Within r²SCAN+rVV10, orthorhombic ZnAlSbTe in Pmm2, No. 25 is found to have an atomic volume of 29 Å³ per atom.

Within DFT-r2SCAN, monoclinic barium copper arsenide Ba2Cu6As3 in C2/m, No. 12 is found to have an atomic volume of 21 Å³ per atom.

hcp Tb in P63/mmc (no spin) was studied in r²SCAN+D4, where its atomic volume equals 32 Å³ per atom. In the lab, Tb (P63/mmc) shows a volume of 32.13 Å³/atom (diffraction).

orthorhombic MgC4N6 in Pnnm, No. 58 was studied in r²SCAN+rVV10, where its atomic volume equals 14 Å³ per atom.

hexagonal intermetallic NdPd2Pt3 in P6/mmm, No. 191 was studied in DFT-r2SCAN, where its atomic volume equals 18 Å³ per atom.

tetragonal intermetallic Nb7Ga24Pb in P4/mmm, No. 123 was studied in DFT-r2SCAN, where its atomic volume equals 16 Å³ per atom.

rhombohedral zinc nickel fluoride ZnNiF6 in R-3, No. 148 was studied in DFT-r2SCAN, where its atomic volume equals 11 Å³ per atom.

cubic intermetallic HfNiBi in F-43m, No. 216 (ISPIN = 1) was studied in DFT-r2SCAN, where its atomic volume equals 20 Å³ per atom.